DFT results

orthorhombic Cs2SnP2 (Ibam, No. 72); HSEsol; net magnetization 0.0 μB per atom
cubic Zn3BeSe4 (P-43m, No. 215); HSE06; calculated smallest direct gap 3.05 eV
orthorhombic V2O3F (Cmcm, No. 63); r2SCAN+U; G 74 GPa; E-modulus 190 GPa
trigonal Mg3In2Se6 (P-3m1, No. 164); r²SCAN; bulk modulus K 28 GPa
tetragonal Li2BaGeSe4 (I-42m, No. 121); HSE06; calculated smallest direct gap 2.30 eV; calculated band gap with SOC 2.29 eV; vs experimental value: band gap 2.4 eV (tetragonal), band gap 2.4 eV (powder)
tetragonal PbPdF4 (I4/mcm, No. 140); optB86b-vdW; V/N 16 Å3/atom
monoclinic La2Ti2SiO9 (C2/m, No. 12); HSE06; calculated smallest direct gap 4.27 eV; calculated band gap with SOC 4.25 eV
ScNiCu2 (R-3m); r²SCAN; bulk modulus K 140 GPa